## GaSb [P6_3mc], constrained to the InSb lattice
DFT-LDA results
Voigt–Reuss–Hill shear modulus: 23.97 GPa
Young's modulus E in the Hill approximation: 50.12 GPa
c11: 52.08 GPa
c12: 3.19 GPa
c13: -0.78 GPa
c33: 58.05 GPa
experiment: unstrained GaSb (phase not stated): shear modulus = 34.2 GPa (isotropic average); unstrained GaSb (zincblende, F-43m): Young's modulus = 88 GPa (isotropic polycrystal average)

## Ni, biaxial ε_∥ = +0.8%, (111) plane
EAM (force field) results
energy difference ΔE with respect to the unstrained lattice: 1.634 meV/atom
average in-plane normal stress (+ tensile, − compressive): 2.931 GPa

## Pb3Ge7 [R3m]
PET-OMAD-S (machine-learned potential) results
remark: without LO-TO splitting
top zone-centre optical mode: 248 cm-1

## InZn2AgSe4 [I-42m]
GGA-PBE results
formation energy from the elements: -0.55 eV per atom

## GaAl3P4 [P-43m], ε_[001] = -1.5%, uniaxial
GGA-PBEsol results
energy difference ΔE with respect to the unstrained lattice: 1.215 meV/atom
stress along the uniaxial loading direction (positive for tension): -1.245 GPa

## Cu3Zn2Ca [Cmmm], ε_[100] = +1.5%, uniaxial
r2SCAN meta-GGA results
longest Ca–neighbour distance in the first coordination sphere: 3.339 angstrom
average transverse strain: -0.410 %

## Co2Al [P-3m1]
vdW-DF results
remark: doubtful: it includes the strain energy of another functional's geometry
formation energy from the elements: -0.31 eV per atom

## SiGe [Cm], ε_[100] = +1.5%, uniaxial
Tersoff (force field) results
atomic volume: 23.5 Å3/atom

## Al2NiCu3Ag2 [R3m], at a pressure of 3 GPa
DFT-LDA results
electronic density of states near the Fermi level (within about 0.2 eV): 0.325 states/eV per atom

## alpha-KTe
optB88-vdW results
atomic volume: 43.0 Å3/atom
experiment: volume = 43.66 Å³/atom (diffraction)

## CuIr2 [I4/mcm], biaxial ε_∥ = +1%, (001) plane
GGA-PBEsol results
electronic density of states near the Fermi level (within about 0.2 eV): 1.331 states/eV per atom
energy difference ΔE with respect to the unstrained lattice: 2.439 meV/atom
average in-plane normal stress (+ tensile, − compressive): 3.611 GPa

## Cd2SeTe [R3m]
SevenNet-0 (machine-learned potential) results
Voigt–Reuss–Hill shear modulus: 9.50 GPa
Young's modulus E in the Hill approximation: 26.19 GPa
c11: 47.76 GPa
c12: 28.31 GPa
c13: 28.55 GPa
c33: 58.69 GPa

## Pd5Ti [F-43m]
r2SCAN meta-GGA results
electronic density of states near the Fermi level (within about 0.2 eV): 0.731 states/eV per atom

## K3Rb2Cl5 [C2/m], biaxial ε_∥ = +1%, (001) plane
GGA-PBEsol results
atomic volume: 27.6 Å3/atom

## B-Ta2O5
HSE06@PBE results
calculated band-gap energy: 5.01 eV
experiment: Ta2O5 (phase not stated): band gap = 4.2 eV (300 K)

## FeTeS [P2_1/c]
GGA-PBE results
remark: doubtful
electronic density of states near the Fermi level (within about 0.4 eV): 0.537 states/eV per atom